DFT results

Calculations on As1 Ga3 Sb2 (P3m1) (fixed Al3AsSb2 cell) with hybrid DFT (HSE06) yield a density of electronic states g(E) within roughly 0.2 eV on either side of the Fermi level of 0.013 states/eV per atom. With PET-OMAD-S (machine-learned potential), we obtain for calcium mercury oxide (CaHgO2) (R-3m) (+4.5% uniaxial deformation along [11-20]) a strain-induced change in total energy of 7.623 meV atom⁻¹ and an applied uniaxial stress (σ > 0 for tension) of 3.062 GPa. With DFT (r2SCAN), we obtain for Ge1 Hf1 O8 Sn2 (Cmm2) a hole effective mass (harmonic mean over directions) of 1.635 m_0. Calculations on CuAgAl2Se4 (I-4) with DFT (r2SCAN) yield a bulk modulus of 66 GPa. With DFT (PBEsol), we obtain for barium lutetium oxide (Ba3Lu4O9) (R3) a ⟨ε∞⟩ of 4.402, a zero-frequency electronic refractive index (directional average) of 2.098 and a signed birefringence (nε − nω) of 0.039. Calculations on MgCd3ZnTe5 (R3m) with PET-OMat-S (machine-learned potential) yield a lowest zone-center optical phonon frequency (negative if imaginary) of 20.89 cm⁻¹, an average lattice thermal conductivity at 300 K of 3.737 W/mK, a phonon thermal conductivity κph in the plane normal to c at 300 K of 4.051 W/mK and a mean κ_lat of the monoisotopic crystal at T = 300 K of 3.801 W/mK. With HISS+SOC, we obtain for intermetallic Ru2PtGa4 (I4/mmm) a calculated VBM–CBM gap of 0.00 eV. In experiments on RbI (rocksalt, Fm-3m), the band gap is 6.1 eV. Calculations on rubidium iodide (RbI) (P63/mmc) with hybrid DFT (HSE06) yield a calculated VBM–CBM gap of 4.73 eV. Calculations on Mg1 S2 Se1 Zn2 (I-4m2) with SOGGA yield a calculated VBM–CBM gap of 1.95 eV. With hybrid DFT (HSE06), we obtain for Bi1 Cd1 Cl1 O2 (P21/m) a calculated lowest direct bandgap of 4.283 eV. Calculations on rocksalt InP with DFT (PBEsol) yield a maximum phonon frequency at Γ (simulation cell) of 268.0 cm⁻¹. With HSEsol, we obtain for B1 TaC (+4.5% [110] uniaxial strain, lateral dimensions fixed) a calculated VBM–CBM gap of 0.00 eV. With vdW-DF2, we obtain for ordered Sc0.75Al0.25N (C2/m) (biaxially strained by +0.75% in the (001) plane) a strain-induced change in total energy of 1.410 meV atom⁻¹ and a mean in-plane stress (negative in compression) of 2.793 GPa. Calculations on ordered AlP0.75As0.25 (P-4m2) with PET-OMat-S (machine-learned potential) yield a C44 of 57.75 GPa, a VRH Poisson's ratio of 0.259, a hardness (Vickers, empirical estimate) of 6.797 GPa, a polycrystalline P-wave velocity of 7.212 km s⁻¹, a polycrystalline transverse sound velocity of 4.113 km s⁻¹ and a Debye temperature from elastic constants of 489.3 K. With DFT (PBEsol), we obtain for NaK2Cl3 (I4/mmm) a cell volume per atom of 27.9 Å3/atom. Calculations on antiperovskite La3InO with SevenNet-l3i5 (machine-learned potential) yield a cell volume per atom of 26.8 Å3/atom.